Simulation summary

LuRhAu$_2$ (P4/mmm, No. 123); BEEF-vdW; mean atomic volume 18.4 Å³ per atom
In3GaP2Sb2 (Cm); GGA-PBEsol; mean atomic volume 28.2 Å³ per atom
Li$_2$HfO$_3$ (Cmmm, No. 65); SevenNet-0+D3(BJ) (machine-learned potential); mean atomic volume 10.5 Å³ per atom
Ti$_3$Sn (I4/mmm, No. 139); HISS; mean atomic volume 17.7 Å³ per atom
Ga$_3$SbN$_2$ (Cmc2$_1$, No. 36); r²SCAN; mean atomic volume 15.6 Å³ per atom
AgIn$_2$GaF$_6$ (P-3m1, No. 164); GGA-PBEsol; mean atomic volume 18.5 Å³ per atom
ZnZrO$_3$ (Pnma, No. 62); rigid-ion Morse (force field); mean atomic volume 11.5 Å³ per atom
CdZn$_3$Se$_3$Te (P3m1, No. 156); PET-MAD-S 1.6 (machine-learned potential); mean atomic volume 25.7 Å³ per atom
RbAu$_3$Te$_2$ (P-3m1, No. 164); r²SCAN; mean atomic volume 34.1 Å³ per atom
alpha-BiFeO$_3$, -2% biaxial strain in the (10-10) plane; PET-OMat-S (machine-learned potential); mean atomic volume 12.6 Å³ per atom; vs measured: unstrained BiFeO3 (R3c): volume 12.46 Å³/atom (298 K, diffraction)
CuAlCOCl$_4$ (P-1, No. 2); LDA; mean atomic volume 21.1 Å³ per atom; vs measured: volume 24.41 Å³/atom (298 K, diffraction)
MgCdHg3S5 (R3m), -4.5% biaxial strain in the (10-10) plane; BEEF-vdW; mean atomic volume 25.4 Å³ per atom